Crystal & Space group & Case & Theory & Remark & Result & observed \\
\hline
Ag$_{2}$BaP$_{2}$Sr & P$\bar{3}$m1 & (0001) biaxial strain, ε$_{∥}$ = -3.6%, ε$_{⊥}$ = 0 & GGA-PBEsol & - & energy relative to the unstrained cell 38.51 meV/atom; mean in-plane stress, positive in tension -7.592 GPa & - \\
rhombohedral In$_{3}$VZr$_{2}$ & R$\bar{3}$m, rhombohedral & using the Zr$_{2}$VAl$_{3}$ cell parameters & WC & - & net magnetic moment 0.1 μB/atom & - \\
orthorhombic GaInCu$_{2}$Se$_{2}$S$_{2}$ & Fmm2, orthorhombic & [010] axis strained uniaxially by -2.25% & r²SCAN & - & lattice constant a 7.823 Å; lattice constant b 7.729 Å; lattice constant c 11.23 Å; density 5.219 g/cm³; mean distance to the nearest neighbour 2.344 Å; shortest distance from Se to its first shell of neighbours 2.407 Å & - \\
Lu3TeS2 & P-3m1 & on the lattice of La3TeS2 & optB88-vdW & - & density of states within about 0.2 eV of the Fermi level 0.664 states/eV per atom & - \\
Mn2CoIn & F-43m & -1.5% biaxial strain in the (111) plane & LDA & not the ground state & density of states within about 0.2 eV of the Fermi level 0.949 states/eV per atom; mean Fermi velocity 2.495 10⁵ m/s; spin polarisation near the Fermi level -41.21 %; largest spin moment on one atom 3.223 μB & - \\
trigonal Zn$_{3}$Cd$_{3}$S$_{5}$Se & P3m1, trigonal & - & r²SCAN+D3(BJ) & - & hole mass (harmonic mean over directions) 0.422 m_e & - \\
monoclinic PNO & Cc, monoclinic & biaxial ε$_{∥}$ = +1.5%, (001) plane & vdW-DF-C09 & - & volume 12 Å³/atom & - \\
stishovite (SiO$_{2}$) & P4$_{2}$/mnm, tetragonal & - & HSEsol & - & calculated smallest direct gap 7.620 eV & optical gap = 8.75 eV (single crystal, 290 K, optical absorption threshold) \\